According to r²SCAN, monoclinic hafnia (P2$_1$/c) (at p = 6 GPa) has a lattice constant a of 5.025 Å, a lattice constant b of 5.157 Å, a lattice constant c of 5.168 Å, a density of 10.57 g/cm³, a mean distance to the nearest neighbour of 2.052 Å and a shortest distance from Hf to its first shell of neighbours of 2.022 Å. Experimentally, HfO2 (P21/c) has a = 5.117, b = 5.175, c = 5.291 Å (on the paper's own axes). Experimentally, HfO2 (monoclinic, baddeleyite type, P21/c) at ambient pressure has a density of 10.108 g/cm³ (298 K, X-ray density). According to r²SCAN, Ga$_2$SiS (I-42d) has a lattice constant a of 5.536 Å, a lattice constant c of 11.24 Å, a density of 3.850 g/cm³, a mean distance to the nearest neighbour of 2.392 Å, a shortest distance from S to its first shell of neighbours of 2.444 Å and a longest distance from S to its first shell of neighbours of 2.444 Å. At the r2SCAN+D3(BJ)-ATM level, Zn2Sc3InO8 (R-3m) (on the lattice of Zn2Al3InO8) shows a calculated smallest direct gap of 3.839 eV. At the PBEsol level, TiTa$_3$V$_2$N$_6$ (R32) shows a bulk modulus of 339 GPa. According to PBEsol, Cu$_6$Ag$_2$Ge (Imm2) has a formation energy of 0.06 eV per atom. At the r²SCAN level, NaCl2F (P4/mmm) shows a lowest optical phonon at the zone centre (negative if imaginary) of 58.42 cm⁻¹, a mean electronic relative permittivity of 2.816, a long-wavelength refractive index (mean over directions) of 1.678 and a birefringence (extraordinary less ordinary index) of 0.609. According to SevenNet-l3i5 (machine-learned potential), BaSrAu2Sn (C2) has a volume of 30.4 Å³ per atom. According to PBEsol, FeCoSi$_4$ (I422) has a density of 5.289 g/cm³, a mean distance to the nearest neighbour of 2.375 Å, a lattice constant a of 5.432 Å, a lattice constant c of 4.833 Å and a mean distance from Si to its 15 nearest neighbours of 2.731 Å. According to r²SCAN, CsK$_2$Bi (Immm) (remark: doubtful: the cells may differ in a second way, such as a distortion that only some of them made, so their differences needn't come from the stated change) has a highest zone-centre vibration of the computed cell of 122.0 cm⁻¹. At the HSE06 level, Sc6NiPd2Zn3 (Cmmm) shows a formation energy of -0.63 eV per atom. At the PET-OMat-S (machine-learned potential) level, YCuOSe (P4/nmm) shows a bulk modulus of 80 GPa. According to rVV10, TeBiI (P3m1) has a formation energy of -0.53 eV per atom. In the lab, it shows a formation enthalpy of -82.58 kJ/mol (298 K, EMF data of Aliev and Babanly 2008). At the GFN1-xTB (tight binding) level, BeSe (P4/nmm) (remark: doubtful: it relaxed to a cell whose proportions differ from the given one's by over 8%; without LO-TO splitting) shows a highest zone-center phonon of 501 cm⁻¹. Experimentally, BeSe (F-43m) has a highest zone-centre phonon of 501 cm⁻¹ (film, Raman scattering). At the PET-MAD-S 1.6 (machine-learned potential) level, Zr3Ge3Ta2C2 (Fmmm) shows an elastic Debye temperature of 329.1 K. According to r²SCAN, TlAgSe (P4/nmm) (using the KAgSe cell parameters) has a calculated band gap of 0.62 eV. According to LDA, AsS$_2$ (C2/m) has a volume of 19.2 Å³ per atom.